[PBEsol] Li3VO4 [P2/c, No. 13], lattice fixed to that of Li3NbO4: theoretical band gap = 2.23 eV [expt.: unstrained Li3VO4 (Pmn21): optical gap 3.87 eV (single crystal, UV-visible transmission edge)]
[HSE06+D3] HfSn3S6Se2 [P3m1, No. 156], -3% equibiaxial strain in (10-10): theoretical band gap = 0.86 eV